Computed values

Formula	Symmetry	Case	Theory	Result	lab value
MoV₂O₈	Cmm2, No. 35	-0.75% uniaxial strain along [010]	HSE12	calculated band gap 2.68 eV	-
In4Sb3Bi	P-43m	+4.5% biaxial strain in the (001) plane, other dimensions held	r2SCAN meta-GGA	mean distance to the nearest neighbour 2.941 Å; shortest distance from In to its first shell of neighbours 2.933 Å; longest distance from In to its first shell of neighbours 2.985 Å	-
Mg₂Ca₇SrBa₂	I4mm, No. 107	-	MACE-MPA-0 (machine-learned potential)	shear modulus (Hill average) 8.54 GPa; Young's modulus (Hill average) 21.80 GPa; highest zone-centre vibration of the computed cell 170.3 cm⁻¹; energy of mixing from BaCa4Mg and BaSr4Mg in the P4/mmm structure 5.576 meV/atom; Poisson's ratio (Hill average) 0.277; longitudinal speed of sound in a polycrystal 3.512 km/s	-
CaTe	P63/mmc	+1% uniaxial strain along [1-100]	r2SCAN meta-GGA	volume 33.1 Å³ per atom	unstrained CaTe (Fm-3m): volume = 31.93 Å³/atom (diffraction)
Zr₂Hf₂CN₃	P3̄m1, No. 164	-	r2SCAN meta-GGA	volume 12.1 Å³ per atom	-
Ca₃SrTe₂S₂	Cmmm, No. 65	-0.75% biaxial strain in the (001) plane	DFT (PBEsol)	volume 27.8 Å³ per atom	-
SnHgCu₂S₄	I4̄2m, No. 121	+2% uniaxial strain along [110]	DFT (PBEsol)	calculated band gap 0.00 eV	unstrained SnHgCu2S4 (I-42m): band gap = 0.83 eV (powder, UV/Vis/NIR diffuse reflectance)
Hf₃C₂N	P3̄m1, No. 164	-	HSEsol+SOC	calculated band gap 0.00 eV	-